DFT results

r²SCAN+SOC predicts that electron transport in beryllium phosphinate (Be(H$_{2}$PO$_{2}$)$_{2}$) (space group P4$_{1}$2$_{1}$2) has a Seebeck coefficient at 300 K and a carrier concentration of 1e+18 cm⁻³ of -684 μV K⁻¹, a Seebeck coefficient at 300 K and a carrier concentration of 1e+19 cm⁻³ of -486 μV K⁻¹, a Seebeck coefficient at 300 K and a carrier concentration of 1e+20 cm⁻³ of -295 μV K⁻¹ and a Seebeck coefficient at 300 K and a carrier concentration of 1e+21 cm⁻³ of -122 μV K⁻¹. r²SCAN+U gives Cu$_{2}$ScCrO$_{4}$ (space group P$\bar{3}$m1) a mean phonon frequency ⟨ω⟩ for Cu atoms of 159 cm⁻¹, a mean phonon frequency ⟨ω⟩ for Sc atoms of 294 cm⁻¹, a mean phonon frequency ⟨ω⟩ for Cr atoms of 300 cm⁻¹ and a mean phonon frequency ⟨ω⟩ for O atoms of 483 cm⁻¹. r²SCAN predicts that Rb$_{2}$Ti(IO$_{3}$)$_{6}$ (space group R$\bar{3}$) (remark: without LO-TO splitting) has a highest optical phonon frequency at Γ of 849 cm⁻¹. r²SCAN gives SiPN3 (space group P21) (at 600 K) an a-axis lattice thermal conductivity of 43 W m⁻¹ K⁻¹, a κ$_{lat}$ (b axis) of 46 W m⁻¹ K⁻¹ and a κ$_{lat}$ (c axis) of 43 W m⁻¹ K⁻¹. r²SCAN gives Pd7Se4 (space group P21212) a phonon energy at which the cumulative resistivity at 77 K reaches 50% of its total of 9.7 meV. r²SCAN+U gives Sr$_{3}$ZnNiO$_{6}$ (space group R$\bar{3}$c) a Sr RMS displacement per axis at 298 K of 0.073 Å, a Zn RMS displacement per axis at 298 K of 0.080 Å, a Ni RMS displacement per axis at 298 K of 0.056 Å and an O RMS displacement per axis at 298 K of 0.080 Å. r²SCAN gives NiAs-type MgSe (space group P63/mmc) (at 300 K) a third-order force as a percentage of the second-order force for classical thermal displacements of 18, a percentage of the inverse lifetime of heat-carrying phonons due to four-phonon collisions of 9 and a percentage of κ$_{lat}$ carried by phonon coherences of 3. r²SCAN predicts that CaSi2B2O8 (space group P-1) has a mean atomic volume of 8.3 Å^3/atom. Experiment gives CaSi2B2O8 (Pnma) a volume of 10.45 Å³/atom (298 K, diffraction). r²SCAN gives NiAs-type titanium(II) selenide (space group P6$_{3}$/mmc) a minimum Ti–Se interatomic distance of 2.63 Å. r²SCAN gives In$_{3}$AlN$_{4}$ (space group Cm) (calculated at 300 K) a third-order force as a percentage of the second-order force for classical thermal displacements of 16, a percentage of the inverse lifetime of heat-carrying phonons due to four-phonon collisions of 6 and a percentage of κ$_{lat}$ carried by phonon coherences of 0.00. HSE06+SOC predicts that electron transport in Cs$_{2}$KAl$_{3}$F$_{12}$ (space group R$\bar{3}$m) has a Seebeck coefficient at 300 K and a carrier concentration of 1e+18 cm⁻³ of -402 μV K⁻¹, a Seebeck coefficient at 300 K and a carrier concentration of 1e+19 cm⁻³ of -212 μV K⁻¹ and a Seebeck coefficient at 300 K and a carrier concentration of 1e+20 cm⁻³ of -68 μV K⁻¹. r²SCAN+rVV10 gives chromium thiobromide (CrSBr) (space group Pmmn) (calculated at 300 K) a single-grain lattice thermal conductivity κ$_{l}$ (a axis, 100 nm grain) of 13 W m⁻¹ K⁻¹, a b-axis lattice thermal conductivity of a single 100 nm grain of 7.2 W m⁻¹ K⁻¹ and a phonon thermal conductivity in the c direction inside one 100 nm grain of 0.66 W m⁻¹ K⁻¹. r²SCAN gives ErBi2O4I (space group P4/mmm) (at 600 K) a median group velocity of heat-carrying phonons along the direction of highest thermal conductivity of 1.7 km s⁻¹ and a median τ of heat-carrying phonons along the κ$_{max}$ direction of 3.6 ps. r²SCAN predicts that TiAl3-type VPd$_{3}$ (calculated at 300 K) (remark: metallic, and in good metals electrons carry most of the heat; the lattice part leaves out scattering by electrons, so may be too high) has a phonon thermal conductivity of 6.6 W m⁻¹ K⁻¹, an isotopically pure κ$_{ph}$ of 6.7 W m⁻¹ K⁻¹, a lattice thermal conductivity of a polycrystal with 100 nm grains of 5.2 W m⁻¹ K⁻¹, a lattice thermal diffusivity of 2.4 mm²/s, a C$_{V}$/V of 2.72 MJ/(m³ K) and an anharmonic phonon line width in % of frequency (heat-capacity-weighted average) of 1.3. r²SCAN predicts that Zn$_{4}$O$_{3}$S (space group I$\bar{4}$2m) (remark: signs depend on the cell's orientation) has a d$_{14}$ (SHG) of 14.8 pm/V. HSE06+SOC predicts that In2AsP (space group P-4m2) has an intrinsic S at T = 600 K (DOS scattering model) of -662 μV K⁻¹ and an intrinsic S at T = 900 K (DOS scattering model) of -429 μV K⁻¹. r²SCAN+SOC predicts that electron transport in diyttrium triselenide (Y$_{2}$Se$_{3}$) (space group C2/m) has a Seebeck coefficient at 600 K and a carrier concentration of 1e+18 cm⁻³ of -587 μV K⁻¹, a Seebeck coefficient at 600 K and a carrier concentration of 1e+19 cm⁻³ of -390 μV K⁻¹, a Seebeck coefficient at 600 K and a carrier concentration of 1e+20 cm⁻³ of -203 μV K⁻¹ and a Seebeck coefficient at 600 K and a carrier concentration of 1e+21 cm⁻³ of -56 μV K⁻¹. r²SCAN+rVV10 gives GaAl$_{4}$Sb$_{5}$ (space group Imm2) (calculated at 300 K) a median mean free path of heat-carrying phonons of 750 nm, a median heat-carrier speed of 2.5 km s⁻¹ and a median relaxation time of heat-carrying phonons of 310 ps. r²SCAN gives LiClO4·3H2O (space group P63mc) a powder SHG coefficient of 0.28 pm/V, a maximum second-order NLO coefficient d for co-polarized fundamental and SH waves of 0.34 pm/V and a nonlinear optical Miller delta δ$_{M}$ of 0.137 pm/V. r²SCAN+U predicts that CaNi$_{2}$O$_{4}$ (space group P2/c) has a Ca RMS displacement per axis at 298 K of 0.080 Å, a Ni RMS displacement per axis at 298 K of 0.061 Å and an O RMS displacement per axis at 298 K of 0.077 Å. r²SCAN predicts that LaAl$_{3}$(BO$_{3}$)$_{4}$ (space group R32) (remark: signs depend on the cell's orientation) has a d$_{11}$ (SHG) of 1.68 pm/V. HSE06 predicts that MgAgP (space group F$\bar{4}$3m) has an ε$_{∞}$ of 10.8, a refraction index of 3.28, a birefringence of 0.000, an optical reflectivity at photon energies below E$_{g}$ of 0.284 and an electronic contribution to the polarizability of 10.4 Å³ per formula unit. r²SCAN and r²SCAN+rVV10 gives GaSiS$_{3}$ (space group P$\bar{3}$1m) an ε$_{∞}$ of 6.88, an ionic dielectric constant ε$_{ion}$ of 7.09, a refraction index of 2.62, a birefringence of 0.676, an optical reflectivity at photon energies below E$_{g}$ of 0.201 and an electronic contribution to the polarizability of 15.8 Å³ per formula unit. r²SCAN+rVV10 predicts that Mg3HgSe4 (space group Pmn21) has a highest phonon frequency ω$_{max}$ of 333 cm⁻¹, a highest zone-center longitudinal optical phonon frequency of 333 cm⁻¹, a DOS-weighted average phonon frequency ω$_{av}$ of 169 cm⁻¹, a Debye temperature from the mean phonon frequency of 325 K, a largest frequency gap in the phonon band structure of 97 cm⁻¹ and a zero-point vibrational energy of 31.5 meV atom⁻¹.